{"formula": "Np2Pu3Nb2O12", "sg": "C2/m", "xc": "r2SCAN", "formation energy from the elements [eV atom⁻¹]": -3.33}
{"formula": "LiMg3Mn2H12", "sg": "P-4m2", "xc": "r2SCAN", "D_calc [g cm⁻³]": 2.43, "E_coh per atom [eV atom⁻¹]": 2.47, "total DOS at the Fermi energy [per eV per atom]": 0.142}
{"formula": "AgSe2", "sg": "Pnnm", "xc": "r2SCAN", "average volume per atom [Å³ per atom]": 23.5}
{"formula": "SrAgGe", "sg": "R32", "xc": "r2SCAN", "D_calc [g cm⁻³]": 6.02, "E_coh per atom [eV atom⁻¹]": 3.34, "total DOS at the Fermi energy [per eV per atom]": 0.30}
{"formula": "PdBe5", "sg": "F-43m", "xc": "r2SCAN", "D_calc [g cm⁻³]": 4.72, "formation energy with respect to competing phases [meV per atom]": -54, "E_coh per atom [eV atom⁻¹]": 4.17, "total DOS at the Fermi energy [per eV per atom]": 0.15, "observed": "PdBe5 (phase not stated): density = 4.67 g/cm³ (X-ray density)"}
{"formula": "Sc2Co2Pb", "sg": "P4/mbm", "xc": "r2SCAN", "D_calc [g cm⁻³]": 7.72, "formation energy with respect to competing phases [meV per atom]": 121, "E_coh per atom [eV atom⁻¹]": 4.33, "total DOS at the Fermi energy [per eV per atom]": 0.46}
{"formula": "Ca2Ir6Pt3B6", "sg": "P6/mmm", "xc": "r2SCAN", "net magnetization [μ_B/atom]": 0.00}
{"formula": "FePS4", "sg": "P-42m", "xc": "r2SCAN+rVV10", "average volume per atom [Å³ per atom]": 21.8}
{"formula": "Lu4Ir9Ge4", "sg": "I4/mmm", "xc": "PBE", "net magnetization [μ_B/atom]": 0.00}
{"formula": "Eu2PO3N", "sg": "C2/m", "xc": "the Hubbard-I limit (on PBEsol, with multiplets scaled to measurement)", "valence state of the f-block ion (Hubbard-I limit)": 2}
{"formula": "Sc2Fe3Co", "sg": "P63/mmc", "xc": "PBE", "maximum on-site magnetic moment [μB]": 1.97, "μ_0M [T]": 0.79, "spin polarization ratio at the Fermi energy (absolute value) [%]": 9, "magnetic energy difference ΔE = E_other − E_FM (lowest-energy other order) [meV per magnetic atom]": 48}
{"formula": "Y2MgH8", "sg": "I4/mmm", "xc": "r2SCAN+rVV10", "formation energy from the elements [eV atom⁻¹]": -0.55}
{"formula": "CoGe(BO3)2", "sg": "R-3", "xc": "r2SCAN+U", "formation energy from the elements [eV atom⁻¹]": -2.18}
{"formula": "Cs2ScInBr6", "sg": "I4/m", "xc": "r2SCAN+rVV10", "average volume per atom [Å³ per atom]": 36.9}
{"formula": "Mg3SbBr3", "sg": "Pm-3m", "xc": "r2SCAN+rVV10", "D_calc [g cm⁻³]": 4.00, "formation energy with respect to competing phases [meV per atom]": 95, "E_coh per atom [eV atom⁻¹]": 2.99}
{"formula": "BiMnO3", "sg": "C2/c", "case": "gap: HSE06, wavelength: 589, thickness: 500", "xc": "r2SCAN+U with independent particles and HSE06's gap", "polarization anisotropy of the absorption onset [eV]": 0.07, "optical absorption coefficient α at 589 nm [per μm]": 7.86, "theoretical maximum solar cell efficiency for a film 500 nm thick [%]": 26.9, "independent-particle electronic dielectric constant": 7.13}